Calculated properties

1. Co2 Cu1 Pd1 Pt1 Si1 (Pmm2, No. 25), superlattice period 1 + 1: PBEsol average volume per atom 13.9 Å^3/atom
2. Au1 Sr1 Zn1 (Pnma, No. 62): SevenNet-l3i5 (machine-learned potential) average volume per atom 24.5 Å^3/atom
3. Be4IrAl (F-43m): mBJ electron effective mass m* 0.22 m0
4. MgSnSbAs (Cc): HSE06 calculated band-gap energy 0.99 eV
5. Al1 Bi2 Ga1 Sn1 (P4/mmm, No. 123), superlattice period 2 + 2: PET-OMAD-S (machine-learned potential) isotropic shear modulus μ (Hill approximation) 6.76 GPa, Hill-averaged Young's modulus 19.43 GPa, isotropic Poisson ratio (VRH) 0.438
6. Al1 Cu1 Hf1 Ni1 (P-3m1, No. 164): r²SCAN+rVV10 density of states N(E) averaged over approximately EF ± 0.4 eV 0.425 states/eV per atom
7. B4 V1 W1 (Pmmm, No. 47), superlattice period 1 + 1: r²SCAN density ρ 9.298 g/cm³, average nearest-neighbor distance 1.930 Å, a-axis lattice constant 3.029 Å, lattice parameter b 3.125 Å, unit cell dimension c 5.246 Å, avg. distance from V to its 12 NNs 2.333 Å
8. Pb1 Sn1 Te2 (P4/mmm, No. 123), superlattice period 1 + 1: HSE06 density ρ 7.222 g/cm³, average nearest-neighbor distance 3.220 Å, a-axis lattice constant 4.555 Å, unit cell dimension c 6.441 Å, avg. distance from Pb to its 6 NNs 3.221 Å, avg. distance from Sn to its 6 NNs 3.221 Å
9. ordered Cr₃Sn₀.₅Ge₀.₅ (P-6m2, No. 187), superlattice period 1 + 1: optB86b-vdW calculated band-gap energy 0.00 eV
10. Ba3 S1 Se1 Te1 (P2/c, No. 13), superlattice period 2 + 2: HSE06 avg. distance from Se to its 6 NNs 3.337 Å, avg. distance from Te to its 6 NNs 3.447 Å
11. Ge1 Hf2 (I4/mcm, No. 140): r²SCAN calculated band-gap energy 0.00 eV; vs experimental value: band gap 0 eV (metallic, no gap)
12. Bi1 Ca1 O4 Sb1 (C2/m, No. 12), superlattice period 2 + 2: PBEsol optical absorption threshold at 10 per micron 3.247 eV, optical reflectance for 589 nm light 19.63 %, refractive index at 589 nm 2.591, extinction coefficient at 589 nm 0.030, refractive index at 193 nm 2.076, extinction coefficient at 193 nm 1.634
13. Sr2FeCuO4 (Amm2), 1 + 1 superlattice: PBEsol density of states N(E) averaged over approximately EF ± 0.4 eV 0.413 states/eV per atom, spin polarization around the Fermi energy -47.95 %, largest local spin magnetic moment μ_spin 2.544 μB
14. Al2 Be8 Co1 Ir1 (P-4m2, No. 115), superlattice period 2 + 2: HSE06 calculated band-gap energy 0.67 eV
15. Co1 Ni1 Pt4 (P4/mmm, No. 123), superlattice period 1 + 1: PBEsol isotropic Poisson ratio (VRH) 0.319, polycrystalline longitudinal sound velocity 4.737 km s⁻¹, polycrystalline shear wave velocity 2.444 km s⁻¹, Debye temperature from elastic constants 341.1 K
16. Mo1 P2 (Cmc2₁, No. 36): HSE06 average volume per atom 14.4 Å^3/atom
17. ordered Ta₀.₅Nb₀.₅Au₄Ag (P4/mmm, No. 123), superlattice period 2 + 2: r²SCAN (remark: doubtful: differences from other cells or methods may come from unequal k-meshes, smearings or other settings) average nearest-neighbor distance 2.878 Å, a-axis lattice constant 2.933 Å, unit cell dimension c 48.72 Å, avg. distance from Nb to its 12 NNs 2.892 Å, avg. distance from Ta to its 12 NNs 2.883 Å
18. Al1 In1 N1 Ti2 (P2/m, No. 10), superlattice period 1 + 1: LDA calculated band-gap energy 0.00 eV
19. Mn2CoIrPt4 (P4/mmm), 2 + 2 superlattice: r²SCAN (remark: not the ground state; doubtful) formation energy per atom -0.39 eV atom⁻¹
20. Au1 Ga2 Pd1 Zr2 (P-6m2, No. 187), superlattice period 1 + 1: mBEEF average volume per atom 17.2 Å^3/atom
21. Bi2 Fe2 N1 Sr2 (C2/m, No. 12): PBEsol (remark: not the ground state) calculated band-gap energy 0.00 eV
22. Br1 Cl1 N1 P1 (Cm, No. 8), superlattice period 2 + 2: MS1 directional harmonic mean hole mass ⟨1/mh*⟩⁻¹ 4.820 m0
23. Co3 Ge2 Ru1 Si2 Y2 (Pm, No. 6), superlattice period 2 + 2: r²SCAN density of states N(E) averaged over approximately EF ± 0.4 eV 0.493 states/eV per atom, spin polarization around the Fermi energy 11.19 %
24. Fe1 Ga1 Mn1 Mo1 (F-43m, No. 216): HSE06 (remark: doubtful: it includes the strain energy of another functional's geometry) formation energy per atom 0.59 eV atom⁻¹
25. Cu4 Sc1 Sn1 (F-43m, No. 216): PBEsol average volume per atom 14.4 Å^3/atom
26. ordered KSn₀.₅Ge₀.₅As₀.₅Sb₀.₂₅P₀.₂₅ (Cm, No. 8), superlattice period 1 + 1: HSE06 calculated band-gap energy 0.57 eV
27. Co1 Ta1 Ti1 (Fmmm, No. 69): EAM (force field) average volume per atom 15.6 Å^3/atom
28. ordered Zr₀.₅Ti₀.₅Nb₂Cd (P-4m2, No. 115), superlattice period 1 + 1: r²SCAN-L density of states N(E) averaged over approximately EF ± 0.4 eV 1.208 states/eV per atom
29. B1 Pd2 (I4/mcm, No. 140): SOGGA11 formation energy per atom -0.07 eV atom⁻¹
30. 4H-SnSe₂ (P6₃mc, No. 186): MVS electron effective mass m* 0.36 m0; vs experimental value: SnSe2 (trigonal, P-3m1): electron mass 2.9 m_e (density-of-states)
31. zinc-blende Si₀.₅Sn₀.₅: MACE-MPA-0 (machine-learned potential) empirically predicted hardness HV 3.950 GPa, polycrystalline longitudinal sound velocity 4.840 km s⁻¹, polycrystalline shear wave velocity 2.420 km s⁻¹, Debye temperature from elastic constants 268.5 K
32. Ag1 Au2 Mg4 Rh1 (R-3m, No. 166): PBEsol formation energy per atom -0.48 eV atom⁻¹